hexagonal Rb6HgS4 (space group P63mc) by r²SCAN+rVV10 -> magnetic moment per atom 0.00 Bohr magnetons per atom
KGeBrF2 (space group P21) by r²SCAN+rVV10 (remark: with a line 89% as strong at 230 cm⁻¹) -> Raman shift of the strongest line from 120 to 400 cm⁻¹ 216 cm-1
orthorhombic CsAc2CuTeS3 (space group Cmcm), element: Cu by GGA-PBEsol -> lowest PBEsol frequency among zone-center optical phonons and cell-doubling modes -57 cm-1
ThAg2As2 (space group R-3m) by HSE -> electronic part of the relative permittivity (ε_el) 16.05, lowest Γ-point optical vibrational wavenumber 72 cm-1, highest zone-centre vibrational frequency including the LO shift 209 cm-1
RhH2 (space group P63mc) by anisotropic Eliashberg theory in PBEsol -> T_c (aniso. Eliashberg) 0.3 K
cubic Li2PdAu (space group Fm-3m) by r²SCAN -> intrinsic resistivity at 300 K 4.2 μΩ cm
monoclinic Mg7H12F2 (space group P2/m) by HSE -> electronic part of the relative permittivity (ε_el) 3.31, lowest Γ-point optical vibrational wavenumber 87 cm-1, highest zone-centre vibrational frequency including the LO shift 1506 cm-1
monoclinic KHgAu5S4 (space group P2/m) by r²SCAN -> electronic part of the relative permittivity (ε_el) 4.90, lowest optic-mode frequency ω_opt,min 7 cm-1, highest zone-centre vibrational frequency including the LO shift 354 cm-1, vibrational frequency of potassium moving in phase with its own copies 55 cm-1
tetragonal Mg4Pt5ZnGe5 (space group I-4m2) by r²SCAN -> calculated electronic band gap 0.00 eV
GaHfS4Cl (space group Pmmn) by r²SCAN+rVV10 -> magnetic moment per atom 0.00 Bohr magnetons per atom
monoclinic HfTiO4 (space group P2/c) by r²SCAN -> shear modulus μ 86.1 GPa, tensile modulus 226 GPa
tetragonal Hf2TaAgCd (space group I4mm) by r²SCAN -> ρ_calc 12.77 g/cm³, energy relative to competing phases 72 meV/atom, E_coh 4.95 eV per atom, N(E_F) 0.79 per eV per atom
trigonal LiScTeSe (space group P3m1) by r²SCAN+rVV10 -> V/N 25.2 Å³ per atom
hexagonal CsRh2In9 (space group P6/mmm) by r²SCAN -> magnetic moment per atom 0.00 Bohr magnetons per atom
γ-TiCu by r²SCAN -> ΔH_f -0.14 eV per atom [experiment: formation enthalpy = -0.115 eV/atom (powder, calorimetry)]
rhombohedral LuBiTe3 (space group R3m) by r²SCAN+D4 -> magnetic moment per atom 0.00 Bohr magnetons per atom
pašavaite (Pd3Pb2Te2) by r²SCAN+rVV10 -> solar absorptance of a flat surface 47 %, localised surface plasmon Q factor (−ε_1/ε_2) for 1064 nm light 0.03, 1064 nm reflectivity 56 %, visible light transmission (VLT) at 10 nm film thickness 24 %, ΔR between polarizations at 1064 nm 20 points, ratio of the two largest principal plasma energies (smaller/larger) 0.93
orthorhombic Zr2HIBr5 (space group Amm2) by optB86b-vdW -> ρ_calc 4.51 g/cm³, energy relative to competing phases 49 meV/atom, N(E_F) 0.12 per eV per atom
rhombohedral Nb2BAs (space group R3m) by r²SCAN -> magnetic moment per atom 0.00 Bohr magnetons per atom
tetragonal CuBe2BS4 (space group I-4), temperature: 300, bands: hse06, carriers: holes, doping: 19 by phonons at Γ and the response to a field (r²SCAN) -> static dielectric constant used in AMSET 8.2, effective polar phonon energy 75 meV
orthorhombic ScCoP (space group Pnma) by GGA-PBEsol -> V/N 13.2 Å³ per atom
C15 LaPt2 by anisotropic Eliashberg theory in PBEsol, with spin-orbit coupling -> anisotropic Eliashberg T_c with SOC 0.0 K
distorted-rutile NbO2 (space group I41/a) by r²SCAN -> ρ_calc 5.88 g/cm³, energy relative to competing phases -20 meV/atom, E_coh 6.83 eV per atom [experiment: density = 5.9 g/cm³ (X-ray), cohesive energy = 6.9272 eV per atom (tetragonal, 0 K)]
cubic Pt4Cd3Ge5 (space group P-43m) by GGA-PBEsol -> V/N 19.1 Å³ per atom
LuMgAl (space group P-62m) by r²SCAN -> energy width of the hyperbolic regime 0.00 eV, C*_ab 3, lightness in CIE L*a*b* colour space 85, a* value -1, CIE 1976 colour parameter b* 3, lowest principal plasma energy 2.22 eV
orthorhombic Na4TiS4 (space group Pnma) by r²SCAN+rVV10 with independent particles and HSE06's gap, at long wavelengths -> Δn(ω→0) in the IPA 0.037, zero-frequency IPA refractive index n(0) 2.06
ThBN (space group Cmcm) by r²SCAN+rVV10 -> V/N 13.4 Å³ per atom
rhombohedral Tl2BaTe2 (space group R-3m) by HSE -> calculated electronic band gap 1.78 eV
monoclinic La2SnS4 (space group Cc) by r²SCAN+rVV10 -> V/N 24.3 Å³ per atom
La2In2Bi (space group P63/mmc) by r²SCAN+rVV10 -> magnetic moment per atom 0.00 Bohr magnetons per atom
tetragonal Ba2CuWO6 (space group I4/mmm) by derived from harmonic phonons (r²SCAN, with PBE+U's Born charges) -> C_V per unit volume at 298 K (r²SCAN, harmonic) 2.50 MJ/(m³·K)
rhombohedral Cu2AgAu7AlO2 (space group R3m) by r²SCAN+rVV10 -> current spin polarisation (positive for majority spin) 0.0 %, rms group velocity of electrons at the Fermi energy 10.60 10⁵ m/s, lowest intraband plasma frequency over all polarization directions 0.70 eV, ρ × λ 13.2 10⁻¹⁶ Ω m², resistivity times electron mean free path along the axis where the product is smallest 8.9 10⁻¹⁶ Ω m², resistivity times electron mean free path along the axis where the product is largest 809.1 10⁻¹⁶ Ω m²